Computed values

With DFT-LDA, we obtain for the (11-20) face of Si3Ge2Sn (P3m1, #156) (6.1 Å film, hydrogen-capped) an ionization potential (IP) of 4.68 eV.
Calculations on In(Al) (site 1 of 4) in Mo3Al8 (C2/m, #12) (1 in 24) with GGA-PBEsol yield a mean density of states in a window of roughly ±0.4 eV centred on EF of 0.214 states/eV per atom.
Calculations on the (110) face of B2 KCl (8.1 Å film) with PBE+D4 yield an electron affinity (EA) of 1.40 eV. As measured, KCl (Fm-3m) has an electron affinity of 0.38 eV (single crystal, additively coloured crystal with K colloids, 300-450 C, assuming metal work function 2.2 eV, electronic conductivity temperature dependence).
With GGA-PBE, we obtain for KPd2O3 (R-3m, #166) a volume per atom of 17.3 Å3/atom. Experimentally, it has a volume of 16.66 Å³/atom (293 K, diffraction).
Calculations on the (100) face of orthorhombic Ag3Sn (7.3 Å film) with GGA-PBE yield a workfunction of 4.35 eV.
Calculations on Zn6WTeN8 (Pm, #6) with GGA-PBEsol yield an electron band mass of 0.32 m_e.
With GGA-PBEsol, we obtain for the (010) face of FeSb2 (Pnnm, #58) (16.1 Å film) (remark: doubtful) a mean density of states in a window of roughly ±0.2 eV centred on EF of 0.663 states/eV per atom.
Calculations on a neutral S vacancy (site 1 of 3) in TiMoS3Te (P3m1) (24-atom cell) with PBE+D3(BJ) yield a mean density of states in a window of roughly ±0.4 eV centred on EF of 0.311 states/eV per atom and a largest single-site spin moment (m_max) of 0.000 μ_B.
Calculations on a neutral As-on-Sc antisite (site 2 of 2) in Sc2AsPO8 (I-4m2) (36-atom cell) with r²SCAN yield an average outward relaxation of the first-neighbor shell around the defect of 0.034 Å and a largest displacement magnitude among host-lattice atoms of 0.175 Å.
Calculations on K2ReI4Cl2 (I4/mmm, #139) with AM05 (remark: doubtful: it includes the strain energy of another functional's geometry) yield a ΔHf of -0.83 eV atom⁻¹.
Calculations on 4H-SiC (P63mc) (under -1% of biaxial strain in the (0001) plane) with GGA-PBE yield a unit-cell parameter a of 3.063 Å and a c lattice constant of 10.15 Å. In the lab, unstrained SiC (4H, P63mc) shows a = 3.08 Å (may contain about 1 at% Al, X-ray diffraction).
Calculations on Cu2Al3 (P-3m1, #164) with GGA-PBE yield a ΔHf of -0.16 eV atom⁻¹.
Calculations on Cl(N) (next to 4 Hf and 2 Ti) in ordered Hf0.5Ti0.5N (P4/mmm, #123) (under +2% of biaxial strain in the (001) plane, 1 in 16) with GGA-PBE yield a mean density of states in a window of roughly ±0.4 eV centred on EF of 0.419 states/eV per atom.
Calculations on a 2D sheet of VF4 (P21/c, #14) (2 layers) with DFT-LDA yield an electron affinity (EA) of 7.38 eV.
With vdW-DF-C09, we obtain for the (100) face of SrHfO3 (Pnma, #62) (8.7 Å film) an electron affinity (EA) of 1.97 eV.
Calculations on a neutral Si vacancy (site 8 of 9) in GeSi9 (R3m) (30-atom cell, Ge-rich) with SevenNet-l3i5 (machine-learned potential) yield an energy of formation of 1.76 eV.